{"compound": "SnPb3S4", "space_group": "P4/mmm", "system": "ε_biax = +1.6% in the (110) plane", "method": "PBEsol", "energy relative to the unstrained structure [meV/atom]": 6.134, "average in-plane normal stress (+ tensile, − compressive) [GPa]": 2.334}
{"compound": "Ge2MoCrTe6", "system": "nanosheet, strained +2% along both in-plane axes", "method": "LDA", "electron affinity χ [eV]": 5.11}
{"compound": "zinc-blende ZnS", "system": "uniaxially strained by -2% along [111]", "method": "PBEsol", "energy relative to the unstrained structure [meV/atom]": 3.073, "uniaxial stress σ (positive in tension) [GPa]": -2.417}
{"compound": "Ta3NbC4", "space_group": "Pm-3m", "method": "LDA", "remark": "doubtful: it includes the strain energy of another functional's geometry", "formation energy [eV atom⁻¹]": -0.64}
{"compound": "ε-iron monosilicide", "method": "r²SCAN", "remark": "without LO-TO splitting", "highest optical phonon frequency at Γ [cm^-1]": 489, "lab value": "highest zone-centre phonon 454 cm⁻¹ (cubic B20, single crystal, 4 K, far-infrared reflectivity)"}
{"compound": "LiCuMn2O4", "space_group": "P-1", "system": "-3.6% biaxial strain in the (001) plane, other dimensions held", "method": "PBE", "magnetic moment [Bohr magnetons per atom]": 1.00}
{"compound": "CdSe", "system": "sheet", "method": "PBE", "in-plane ⟨Y_2D⟩ [N/m]": 23.39}
{"compound": "tungsten digermanide", "space_group": "I4/mmm", "method": "RPBE", "density of electronic states g(E) within roughly 0.2 eV on either side of the Fermi level [states/eV per atom]": 0.302, "mean Fermi velocity ⟨v_F⟩ [10⁵ m/s]": 4.526}
{"compound": "TiHfCN", "space_group": "P4/mmm", "method": "PBE", "remark": "without LO-TO splitting", "highest optical phonon frequency at Γ [cm^-1]": 592}
{"compound": "CdZnCa8O10", "space_group": "R-3m", "method": "MACE-MPA-0 (machine-learned potential)", "polycrystalline shear modulus in the Voigt-Reuss-Hill approximation [GPa]": 55.10, "VRH-averaged elastic modulus E [GPa]": 141.8, "C11 [GPa]": 186.9, "C12 [GPa]": 81.06, "C13 [GPa]": 61.64, "C33 [GPa]": 214.5}
{"compound": "Ag3Fe", "space_group": "Pm-3m", "method": "EAM (force field)", "remark": "not the ground state", "polycrystalline shear modulus in the Voigt-Reuss-Hill approximation [GPa]": 46.62, "VRH-averaged elastic modulus E [GPa]": 125.1, "C11 [GPa]": 169.0, "C12 [GPa]": 113.1, "C44 [GPa]": 65.69, "Poisson's ratio ν_H in the Hill approximation": 0.342}
{"compound": "wurtzite cadmium(II) telluride", "method": "PBEsol", "lattice constant a [angstrom]": 4.592, "c-axis length [angstrom]": 7.529, "crystallographic density D_x [g/cc]": 5.798, "mean distance to the closest neighbouring atom [angstrom]": 2.815, "lab value": "a = 4.57, c = 7.47 Å (hexagonal), density 5.9 g/cm³ (wurtzite, 300 K)"}
{"compound": "SrSe2", "space_group": "I4/mcm", "system": "on the lattice of SrS2", "method": "WC", "compression modulus [GPa]": 91}
{"compound": "Ta2Nb2MoC5", "space_group": "R-3m", "method": "PET-MAD-S 1.6 (machine-learned potential)", "formation energy [eV atom⁻¹]": -0.56}
{"compound": "ZnCdS2", "space_group": "R3m", "method": "PBEsol", "mean atomic volume [A^3/atom]": 21.9}
{"compound": "neodymium ferrite", "space_group": "Pm-3m", "system": "under 20 GPa", "method": "r²SCAN", "remark": "not the ground state", "density of electronic states g(E) within roughly 0.2 eV on either side of the Fermi level [states/eV per atom]": 1.368, "spin polarisation of the electronic states near the Fermi level [%]": 66.46, "maximum spin magnetic moment on a single atom [μB]": 2.939, "lab value": "NdFeO3 (orthorhombic perovskite, Pnma) at ambient pressure: ordered moment 4.6 μB (for Fe, neutron diffraction)"}
{"compound": "YScSb4", "space_group": "Amm2", "system": "at 0.5 GPa", "method": "PET-OMat-S (machine-learned potential)", "mean atomic volume [A^3/atom]": 25.8}
{"compound": "TaWMo2P4", "space_group": "Amm2", "system": "-1% biaxial strain in the (001) plane", "method": "PBEsol", "mean atomic volume [A^3/atom]": 14.3}
{"compound": "GeSc2S2Te2", "space_group": "R3m", "method": "optB86b-vdW", "density of electronic states g(E) within roughly 0.2 eV on either side of the Fermi level [states/eV per atom]": 0.935}
{"compound": "Zn2SSe", "space_group": "P3m1", "method": "PBE+D3(BJ)", "lowest zone-center optical phonon frequency (negative if imaginary) [cm^-1]": 47.82}
{"compound": "GaAlO3", "space_group": "P21", "system": "+1.5% uniaxial strain along [100]", "method": "PBEsol", "m_e* [m_e]": 0.41}
{"compound": "trisodium arsenide", "space_group": "P63/mmc", "system": "keeping the Na3Sb lattice", "method": "PBE0", "theoretical E_g [eV]": 0.96}
{"compound": "Sn2ZnMgO6", "space_group": "Pmc21", "method": "PBE", "mean atomic volume [A^3/atom]": 11.4}
{"compound": "NaH6TeO6F", "space_group": "R3", "method": "PBE", "mean atomic volume [A^3/atom]": 9.9}
{"compound": "Cu2Na", "space_group": "Fd-3m", "method": "MACE-MPA-0 (machine-learned potential)", "formation energy [eV atom⁻¹]": 0.10}
{"compound": "Pb2Ge3Si3", "space_group": "Cm", "method": "PW91", "mean atomic volume [A^3/atom]": 26.7}
{"compound": "TiSnN2", "space_group": "R-3m", "method": "PET-OMAD-S (machine-learned potential)", "C44 [GPa]": 41.01}
{"compound": "Zr2LaCsO6", "space_group": "Amm2", "system": "uniaxially strained by -1% along [010]", "method": "PBE", "maximum first-shell Cs–neighbour separation r_max [angstrom]": 3.705, "average strain perpendicular to the loading direction [%]": 0.242}
{"compound": "SnGeSi2O8", "space_group": "P1", "system": "+1.5% uniaxial strain along [001]", "method": "PBEsol", "remark": "doubtful", "directional harmonic mean hole mass ⟨1/m_h*⟩⁻¹ [m_e]": 5.096}
{"compound": "Sc2TaNbO8", "space_group": "P2", "system": "-1.2% uniaxial strain along [100]", "method": "HSE06", "theoretical smallest valence-to-conduction band gap at the same k-point [eV]": 5.255}
{"compound": "Al3PAs2", "space_group": "P3m1", "system": "-3% uniaxial strain along [11-20]", "method": "MACE-MPA-0 (machine-learned potential)", "mean atomic volume [A^3/atom]": 22.1}
{"compound": "Hg2Mg5SeTe6", "space_group": "Imm2", "method": "PBE", "directional harmonic mean hole mass ⟨1/m_h*⟩⁻¹ [m_e]": 0.494}